Computed values

Task: estimate the DFT-r2SCAN result for Ag6 F12 La1 in R-3, #148.
Answer: Js 0.12 T

Q: What does DFT-r2SCAN give for Ni1 Y3 Zn3 in Imm2, #44?
A: The Js is 0.036 T and the degree of spin polarisation at the Fermi energy is 3 %.

Task: estimate the DFT-r2SCAN result for Al1 Co6 La12 in Im-3, #204.
Answer: Js 0.016 T and degree of spin polarisation at the Fermi energy -8 %

Task: estimate the DFT-r2SCAN result for Cr4 Se8 Sn1 in F-43m, #216.
Answer: Js 0.46 T

Q: What does r2SCAN+rVV10 give for Li1 Pa3 Rb4 S8 in R-3m, #166?
A: The Js is 0.11 T and the degree of spin polarisation at the Fermi energy is 100 %.

Task: estimate the DFT-r2SCAN result for Ba2AcNpN4 in P2/m.
Answer: Js 0.13 T and degree of spin polarisation at the Fermi energy 49 %

Q: What does DFT-r2SCAN give for Ag4 Cu3 F12 Rb1 in Im-3, #204?
A: The Js is 0.16 T and the degree of spin polarisation at the Fermi energy is -97 %.

Q: What does DFT-r2SCAN give for Ag1 Pd2 Pt3 in P4/mmm, #123?
A: The Js is 0.17 T and the degree of spin polarisation at the Fermi energy is -22 %.

Q: What does DFT-r2SCAN give for Ca1 Ge2 Ni1 Rh1 in I-4m2, #119?
A: The Js is 0.049 T and the degree of spin polarisation at the Fermi energy is 0.0 %.

Task: estimate the r2SCAN+U result for Ca7 Mn5 O22 Sr1 Ti3 in P1, #1.
Answer: Js 0.29 T

Q: What does DFT-r2SCAN give for Ga3 Ir1 Rh2 Ti3 in P-62m, #189?
A: The Js is 0.045 T and the degree of spin polarisation at the Fermi energy is 8 %.

Task: estimate the DFT-r2SCAN result for LaCo13 in Fm-3c.
Answer: Js 1.48 T and degree of spin polarisation at the Fermi energy -78 %
Experimentally, it has a saturation moment per atom of 1.47 μB (NaZn13 type).

Q: What does r2SCAN+U give for Ag2CoMnCl6 in R3?
A: The Js is 0.11 T.

Task: estimate the DFT-r2SCAN result for Mn2VGa in Fm-3m.
Answer: Js 0.93 T and degree of spin polarisation at the Fermi energy -5 %
As measured, it has a saturation moment per atom of 0.415 μB (L2_1).

Task: estimate the r2SCAN+U result for TlMn3O8 in C2/m.
Answer: Js 0.42 T and degree of spin polarisation at the Fermi energy 100 %

Q: What does r2SCAN+U give for Ag1 Cl5 K1 Pu1 in C2/c, #15?
A: The Js is 0.23 T.

Q: What does r2SCAN+U give for Ag3 Cu1 O6 Rh2 in C2/m, #12?
A: The Js is 0.16 T and the degree of spin polarisation at the Fermi energy is -91 %.

Q: What does DFT-r2SCAN give for Co2 Sn1 Y6 in Immm, #71?
A: The Js is 0.009 T and the degree of spin polarisation at the Fermi energy is 13 %.

Task: estimate the DFT-r2SCAN result for Fe15 Ir1 in Pm-3m, #221.
Answer: Js 2.49 T and degree of spin polarisation at the Fermi energy -63 %

Task: estimate the r2SCAN+rVV10 result for Ag2 Ba2 Np1 S5 in C2/m, #12.
Answer: Js 0.14 T

Task: estimate the r2SCAN+U result for Ag3 Cu1 F8 in C222, #21.
Answer: Js 0.12 T

Q: What does r2SCAN+U give for Ag3 F8 Mn1 in C222, #21?
A: The Js is 0.12 T and the degree of spin polarisation at the Fermi energy is 97 %.

Task: estimate the DFT-r2SCAN result for Al8 Eu3 Th1 in R3m, #160.
Answer: Js 0.33 T and degree of spin polarisation at the Fermi energy 4 %

Task: estimate the DFT-r2SCAN result for B2 Co1 Mn1 in Pmc2_1, #26.
Answer: Js 0.84 T and degree of spin polarisation at the Fermi energy -49 %
Measurements on Co0.5Mn0.5B (alloy, Pnma) find a saturation moment per atom of 0.4245 μB (VSM).